vacancy-ordered double perovskite Cs2SnCl6 (space group Fm-3m), +1.5% biaxial strain in the (001) plane by PET-MAD-S 1.6 (machine-learned potential) -> atomic volume 32.3 Å³/atom; vs experiment: unstrained Cs2SnCl6 (Fm-3m): volume 30.77 Å³/atom (diffraction)
Sr2ZrO4 (space group Pbam, #55), +0.5% (010) biaxial strain by rigid-ion Morse (force field) -> atomic volume 15.5 Å³/atom
MgZn3O4 (space group P3m1, #156), -2% uniaxial strain parallel to [0001] by rigid-ion Morse (force field) -> atomic volume 11.7 Å³/atom
Pb2HfTiO6 (space group P4/mmm, #123), under 10 GPa by PBE -> atomic volume 12.7 Å³/atom